First-principles data

Q: What does PBEsol ΔSCF, scaled to measurement give for CuLuO$_{2}$ [R$\bar{3}$m]?
A: The estimated energy of Ce³⁺'s lowest 4f-5d absorption is 2.88 eV.